First-principles data

Within r²SCAN+D3(BJ)-ATM, a thin (110)-oriented layer of YSc₂N₃ (approximately 9 Å thick, {100} in cubic notation, with gallium replacing the outermost yttrium) is found to have a valence band maximum below the vacuum level of 4.40 eV.
Within PBEsol, the (10-11) face of rhombohedral antimony (14.4 Å thick layer) is found to have an average DOS within approximately ±0.2 eV of the Fermi level of 0.173 states/eV per atom.
Within LDA, the (001) face of villiaumite (sodium fluoride) (11.3 Å thick layer) is found to have an average nearest-neighbor distance ⟨d_NN⟩ of 2.245 Å, a film thickness t from the outermost nuclear positions of 9.016 Å and a minimum nearest-neighbour distance of 2.241 Å.
Within PBEsol, the (100) face of tetragonal Li₂Sn₅ in P4/mbm, no. 127 (5.1 Å thick layer) is found to have an average nearest-neighbor distance ⟨d_NN⟩ of 2.908 Å, a film thickness t from the outermost nuclear positions of 2.659 Å and a minimum nearest-neighbour distance of 2.853 Å.
Within EAM (force field), CoPd3Ni2 in C2/m is found to have an atomic volume of 13.2 Å³ per atom.
orthorhombic TiPtSi in Pnma, no. 62 was studied in PBE, where its unit-cell edge length a equals 6.368 Å, its unit-cell parameter b equals 3.817 Å, its lattice constant c equals 7.396 Å, its ρ equals 10.01 g/cm3, its average nearest-neighbor distance ⟨d_NN⟩ equals 2.483 Å and its minimum nearest-neighbour distance equals 2.402 Å. Measurements on TiPtSi (Pnma) find a = 6.336, b = 3.802, c = 7.337 Å (powder XRD, on the paper's own axes).
Within PBE, a neutral B vacancy in AlB2-type YB2 in P6/mmm (under -1% of biaxial strain in the (0001) plane, 36-atom cell) is found to have an average DOS within approximately ±0.4 eV of the Fermi level of 0.352 states/eV per atom.
Within PW91, C16 Zr₂Ni is found to have an average DOS within approximately ±0.4 eV of the Fermi level of 1.172 states/eV per atom.
A Mg dopant on a Ga site (next to 4 As) in orthorhombic Ga₂AlSbAs₂ in Imm2, no. 44 (substitution level 1/10) was studied in PBEsol, where its unit-cell edge length a equals 4.142 Å, its unit-cell parameter b equals 4.126 Å, its lattice constant c equals 17.51 Å, its ⟨d⟩ from the doped site to its 4 NNs equals 2.591 Å and its atomic volume change ΔΩ/Ω_0 equals 0.841 %.
Within PET-OMat-S (machine-learned potential), the (100) face of C54-titanium disilicide (7.2 Å thick layer) is found to have an E_surf of 2.01 J m⁻².
The (010) face of monoclinic KYAl₈ in C2/m, no. 12 (6.4 Å thick layer) was studied in LDA, where its average DOS within approximately ±0.2 eV of the Fermi level equals 0.377 states/eV per atom.
The (100) face of tetragonal hafnium oxide (5.3 Å thick layer) was studied in HSE06@PBE, where its EA equals 1.63 eV. When HfO2 (phase not stated) is measured, the electron affinity is 2.7 eV.
Within PBE, a free-standing 2D crystal of Bi₂Br₂ClI₃ (remark: doubtful) is found to have a valence band maximum below the vacuum level of 6.78 eV.
Within r2SCAN, a neutral As-site vacancy in tetragonal BaZnAsF in P4/nmm, no. 129 (32-atom supercell, elemental reference states) (remark: doubtful) is found to have a defect formation enthalpy ΔH_f of 2.97 eV.
Within SCAN, tetragonal PtInAl in I-4m2, no. 119 ((001) biaxial strain, ε_∥ = +3.6%) is found to have an average DOS within approximately ±0.4 eV of the Fermi level of 0.373 states/eV per atom.
A neutral Ga vacancy in θ-CuGa2 in P4/mmm (24-atom cell, Ga-rich) was studied in LDA (remark: doubtful: it includes the strain energy of another functional's geometry), where its defect formation enthalpy ΔH_f equals 1.50 eV.